Q: What does DFT-PBEsol give for PtSc₂SnO₆ [P6̄m2]?
A: The volume is 12.5 Å³/atom.

Task: estimate the SevenNet-l3i5 (machine-learned potential) result for Pb₂FeI₆ [Fm3̄m].
Answer: volume 32.9 Å³/atom

Q: What does PET-OMAD-S (machine-learned potential) give for Ti2Si [Fd-3m]?
A: The volume is 16.8 Å³/atom.

Task: estimate the SevenNet-0+D3(BJ) (machine-learned potential) result for GeSi₂N₄ [Pm] (under uniaxial strain of -1.6% in the [001] direction).
Answer: volume 11.0 Å³/atom

Q: What does RPBE give for fcc Pd (under uniaxial strain of -0.5% in the [111] direction)?
A: The volume is 15.7 Å³/atom.
Measurements on unstrained Pd (Fm-3m) find a volume of 14.75 Å³/atom (diffraction).

Q: What does DFT-PBEsol give for vacancy-ordered double perovskite Rb₂WCl₆ (biaxial ε_∥ = -1%, (111) plane)?
A: The volume is 25.9 Å³/atom.
In the lab, unstrained Rb2WCl6 (Fm-3m) shows a volume of 27.42 Å³/atom (293 K, diffraction).

Task: estimate the DFT-PBEsol result for Ag₂CuIn [Pmm2].
Answer: volume 16.5 Å³/atom

Task: estimate the PBE+D3(BJ) result for InGa₃Te₄ [P3m1].
Answer: volume 31.2 Å³/atom